First-principles data

Within DFT-r2SCAN, calcium magnesium oxide (CaMgO2) (space group No. 227) is found to have a formation energy of -3.0 eV atom⁻¹.

niobium vanadium nitride (Nb8V3N12) (space group No. 162) was studied in DFT-r2SCAN, where its largest atom-resolved magnetic moment equals 1.52 μ_B, its saturation magnetisation μ_0M_s equals 0.00 T, its abs(P(EF)) equals 0.00 % and its energy of the lowest non-ferromagnetic order relative to the ferromagnetic state equals -92.7 meV per magnetic atom.

Within DFT-r2SCAN, Ir6Ge (space group R-3) is found to have a formation energy of 0.1 eV atom⁻¹.

Within DFT-r2SCAN, Zn2Co3ReAsS7 (space group No. 215) is found to have a density of 5.78 g/cc, a formation energy ΔEcp relative to the most competing phases of 106 meV/atom and a cohesive energy of 4.01 eV atom⁻¹.

lanthanum platinum germanide (La2PtGe2) (space group No. 92) was studied in DFT-r2SCAN, where its net spin moment equals 0.0 μ_B/atom.

Co2C (space group Pnnm) was studied in DFT-r2SCAN, where its mean atomic volume equals 9 Å³/atom. Measurements on Co2C (Pnnm) find a volume of 9.38 Å³/atom (diffraction).

Within HSE06+D3, SnNbF6 (space group Cmce) is found to have a mean atomic volume of 13 Å³/atom.

iron boride (FeB3) (space group No. 11) was studied in DFT-r2SCAN, where its formation energy equals -0.1 eV atom⁻¹.

Cr2Mn4GeSiC2 (space group No. 38) was studied in r²SCAN+DMFT at 600 K with a fixed double counting, paramagnetic, where its DMFT-calculated electronic gap of the paramagnet equals 0.0 eV, its equal-time local moment from DMFT equals 2.92 μ_B and its long-lived local magnetic moment (DMFT) equals 2.42 μ_B.

magnesium manganese oxide (Mg3Mn2O5) (space group No. 139) was studied in r²SCAN+U, where its net spin moment equals 0.0 μ_B/atom.

Within DFT-r2SCAN, strontium beryllium silicide (Sr2Be2Si15) (space group No. 146) is found to have a mean atomic volume of 21 Å³/atom.

Within r²SCAN+U, sodium barium iron oxide (NaBaFe3O6) (space group No. 206) is found to have a mean atomic volume of 14 Å³/atom.

D019 Co3Pt (space group No. 194) (double counting: fixed, kelvin: 600) was studied in PBEsol+DMFT at 600 K with a fixed double counting, where its spectral weight on magnetic ions normalised to the total at the poorer edge of the DMFT energy gap, assigned 0 if there is no gap or a broad band sets it equals 0.00 % and its mean long-time local moment on cobalt in dynamical mean-field theory equals 1.00 μ_B.

Within r²SCAN+U, manganese oxide (Mn2O3) (space group No. 61) is found to have a formation energy of -2.0 eV atom⁻¹. Experiment gives it a formation enthalpy of -1.99 eV/atom (orthorhombic).

Within r²SCAN+rVV10, a (01-15)-oriented surface of sodium copper telluride (NaCu3Te2) (space group No. 160) is found to have a specific surface energy of 0.4 J/m².

the Zr-Ti-Co compound ZrTi2Co (space group No. 63) was studied in DFT-PBEsol, where its bulk modulus B0 equals 126 GPa.